First-principles data

At the r²SCAN+D3(BJ) level, a sheet of InTe shows an electron affinity (EA) of 3.69 eV.
At the DFT (PBEsol) level, ordered PbS0.5Te0.5 in No. 156 shows a volume of 29.8 Å^3/atom.
According to DFT (PBEsol), a (110)-oriented surface of elpasolite Cs2NaInCl6 (7.4 Å slab) has a γ_surf of 0.19 J/m².
According to DFT-LDA, a neutral Se vacancy in WSSe in P-6m2 (24-atom cell, from the pure elements) (remark: doubtful: it includes the strain energy of another functional's geometry) has an E_f of 2.95 eV.
At the r2SCAN meta-GGA level, a (10-10) film of Ti2Ga (slab thickness of about 8 Å) shows a mean density of states in a window of roughly ±0.2 eV centred on EF of 1.484 states/eV per atom.
At the DFT (PBE) level, a (110)-oriented surface of TiHfCN in No. 123 (6.7 Å slab) shows a work function φ of 3.05 eV.
At the DFT (PBE) level, a neutral vacant W site in ordered Mo0.5W0.5O3 in No. 99 (32-site supercell) (remark: doubtful) shows a M_tot per cell of 3.984 Bohr magnetons and a highest spin moment of any atom of 1.745 Bohr magnetons.
According to rev-vdW-DF2, a (010)-oriented surface of ordered In0.75Ga0.25Te in No. 2 (7.0 Å slab) (remark: doubtful: it includes the strain energy of another functional's geometry) has a γ_surf of 0.50 J/m².
According to DFT (PBEsol), Ga replacing Al in MoAlB in No. 15 (1 out of 10) has a mean density of states in a window of roughly ±0.4 eV centred on EF of 0.237 states/eV per atom.
At the PBE0 level, B4PN3 in P-43m shows a calculated bandgap of 3.56 eV.
According to rigid-ion Morse (force field), CoMg4O5 in Immm has a shear modulus (VRH average) of 99.87 GPa, a Hill-averaged Young's modulus of 249.8 GPa and a frequency of the highest optical mode at Γ in the computed cell of 670.4 1/cm.
At the vdW-DF-cx level, the (10-10) surface of TiMoN2 in P-3m1 (9.9 Å film) (remark: doubtful: it includes the strain energy of another functional's geometry) shows a γ_surf of 2.51 J/m².
According to r2SCAN meta-GGA, Pb2SnSe3 in P-3m1 has a unit-cell parameter a of 4.332 Å, a unit-cell parameter c of 10.62 Å, a D_calc of 7.410 g/cm^3, an average nearest-neighbor distance of 3.053 Å and a min. internuclear distance of 3.024 Å.
At the PET-MAD-S 1.6 (machine-learned potential) level, AlPb3 in Pm-3m shows an E_f of 0.23 eV atom⁻¹.
At the DFT (PBEsol) level, a neutral Ti-on-Hf antisite in HfTiN2 in P-6m2 (36-atom cell) shows an average outward displacement of the defect's nearest neighbors of -0.034 Å and a maximum displacement of a host atom from its unrelaxed position of 0.036 Å.
At the DFT (PBEsol) level, SnSi5C6 in No. 156 shows a calculated widest gap in the density of states around EF of 1.031 eV and a calculated HOMO-LUMO energy gap ΔEHL of 1.031 eV.
According to PBE+D3(BJ), a sheet of ordered GaSe0.5S0.5 in No. 160 (3 monolayers) has an average nearest-neighbor distance of 2.419 Å, an out-of-plane distance between the outermost atoms of 20.38 Å and an average interlayer spacing of 7.829 Å.
At the HSE06@PBE level, a sheet of boehmite (HAlO2) in No. 36 (3 monolayers) shows a calculated lowest direct bandgap of 6.085 eV.
According to DFT-LDA, Pb replacing Al in B1 AlN (1 out of 27) (remark: doubtful) has a M_tot per cell of 0.000 Bohr magnetons and a highest spin moment of any atom of 0.000 Bohr magnetons.
According to DFT (PBE), the (100) surface of theta-Al2O3 in C2/m (5.8 Å film) has an electron affinity (EA) of 2.84 eV. Experimentally, Al2O3 (amorphous) has an electron affinity of 3 eV.
At the DFT (PBE) level, a (110) film of AgGaS2 (roughly 8 angstroms thick, using the ordered phase's crystallographic axes, outermost sulfur atoms replaced by oxygen) shows an electron affinity (EA) of 4.50 eV.
According to AM05, a (010)-oriented surface of Ga3As2Sb in No. 44 (18.8 Å slab) (remark: doubtful: it includes the strain energy of another functional's geometry) has a γ_surf of 0.62 J/m².
At the DFT (PBEsol) level, a (11-20)-oriented surface of ordered Sc0.5Ga0.25Al0.25N in No. 156 (5.0 Å slab) shows an average nearest-neighbor distance of 1.921 Å, a film thickness (nucleus to nucleus) of 3.531 Å and a min. internuclear distance of 1.807 Å.
According to DFT (PBEsol), the (010) surface of In4AlAs2Sb3 in Cm (6.7 Å film) has an electron affinity (EA) of 4.61 eV.
According to DFT (PBEsol), a (100)-oriented surface of polar orthorhombic ZrO2 (8.0 Å slab) has an electron affinity (EA) of 3.64 eV. In the lab, ZrO2 (phase not stated) shows an electron affinity of 2.5 eV.
According to PBE+D3(BJ), a (010)-oriented surface of InGaAlP3 in No. 44 (5.9 Å slab) (remark: doubtful: it includes the strain energy of another functional's geometry) has a γ_surf of 1.03 J/m².
According to HSE06@PBE, a (110)-oriented surface of low-cristobalite GaPO4 (5.0 Å slab) has a calculated bandgap of 6.39 eV. Measurements on bulk GaPO4 (P3121) find a band gap of 7.1 eV.
According to DFT (PBEsol), a neutral vacant S site (next to 4 Cd) in MgCd5S3Te3 in No. 6 (24-site supercell) has a calculated widest gap in the density of states around EF of 1.000 eV and a calculated HOMO-LUMO energy gap ΔEHL of 1.000 eV.
At the DFT-LDA level, a (010)-oriented surface of TiPdSi2 in No. 11 (7.0 Å slab) shows a calculated bandgap of 0.00 eV.
According to GLLB-SC, AsP2N5 in No. 8 has an electron effective mass m* of 0.45 m₀.
At the DFT (PBEsol) level, a neutral vacant N site (next to 6 Ti) in ordered Zr0.25Ti0.75N in No. 221 (32-site supercell) shows a mean density of states in a window of roughly ±0.4 eV centred on EF of 0.399 states/eV per atom.
According to HSE03, a sheet of Al4InGaSe6 (remark: doubtful: it includes the strain energy of another functional's geometry) has an alloy formation energy referenced to the corresponding In5GaSe6 and Al5GaSe6 sheets of -5.427 meV atom⁻¹.